Calculated properties

MACE-MPA-0 (machine-learned potential) gives EuO (Fm-3m) (+1% uniaxial strain along [111]) a volume of 16.5 Å³ per atom. In the lab, unstrained EuO (Fm-3m) shows a volume of 17.01 Å³/atom (diffraction). r²SCAN gives InBr (Cmcm) (at 3 GPa) a volume of 28.9 Å³ per atom. As measured, InBr (Cmcm) at ambient pressure has a volume of 32.67 Å³/atom (diffraction). PBE gives CdSnW2O8 (P2) a mean distance from the Sn site to its 4 nearest neighbours of 2.358 Å. PBE gives vacancy-ordered double perovskite Cs2SnCl6 (Fm-3m) a volume of 34.4 Å³ per atom. Measurements on it find a volume of 30.97 Å³/atom (diffraction). r2SCAN+rVV10 predicts that Ge2InSbTe5 (R3m) (remark: doubtful) has a density of states within about 0.2 eV of the Fermi level of 0.202 states/eV per atom. r²SCAN gives AgAl (Cmmm) (at 2.5 GPa) a density of states within about 0.2 eV of the Fermi level of 0.243 states/eV per atom and a mean Fermi velocity of 10.81 10⁵ m/s. MACE-MPA-0+D3(BJ) (machine-learned potential) gives In3GaP4 (P-43m) (remark: without LO-TO splitting) a top optical phonon of 329 cm⁻¹. PBE predicts that NaAuTe (P63/mmc) (-1% uniaxial strain along [0001]) has a volume of 27.5 Å³ per atom. In experiments on unstrained NaAuTe (P63/mmc), the volume is 25.54 Å³/atom (diffraction).